## monoclinic Nb$_{4}$PbSrO$_{12}$ (No. 10), cell parameters taken from BaSrNb$_{4}$O$_{12}$
LAK results
computed VBM–CBM gap: 3.08 eV

## orthorhombic C$_{10}$H$_{6}$As$_{4}$S$_{4}$ (No. 69)
HISS results
computed VBM–CBM gap: 0.69 eV

## monoclinic AgPd$_{5}$ (No. 12), -2% biaxial strain parallel to (001)
HISS results
computed VBM–CBM gap: 0.00 eV

## orthorhombic Pd$_{2}$Ni$_{3}$Co$_{5}$ (No. 38)
GGA-PBEsol results
computed VBM–CBM gap: 0.00 eV

## orthorhombic Mg$_{6}$Ba$_{2}$Si$_{2}$Ge (No. 46)
HSE results
computed VBM–CBM gap: 0.00 eV

## tetragonal Pd$_{6}$AlHf (No. 123)
HSE results
computed VBM–CBM gap: 0.00 eV

## monoclinic K$_{2}$TeBr$_{4}$I$_{2}$ (No. 12), -3% equibiaxial strain in (010), other strain components zero
HSE results
computed VBM–CBM gap: 2.36 eV

## rhombohedral Be$_{2}$KBO$_{3}$F$_{2}$ (No. 155), relaxed from the R32 structure
rSCAN results
computed VBM–CBM gap: 6.95 eV
experiment: optical gap = 8.43 eV (UV absorption edge)

## monoclinic C$_{2}$H$_{8}$N$_{6}$NiS$_{2}$ (No. 14), P = 2 GPa
optB88-vdW results
computed VBM–CBM gap: 1.56 eV

## Ti2Zr2Se7Te (Pm)
rev-vdW-DF2 results
computed VBM–CBM gap: 0.00 eV

## orthorhombic Ga$_{5}$NiMoTi (No. 25)
r²SCAN results
computed VBM–CBM gap: 0.00 eV

## orthorhombic W$_{3}$NbS$_{4}$Se$_{4}$ (No. 44), +1% axial strain in the [001] direction
HSE06+D3(BJ) results
computed VBM–CBM gap: 0.00 eV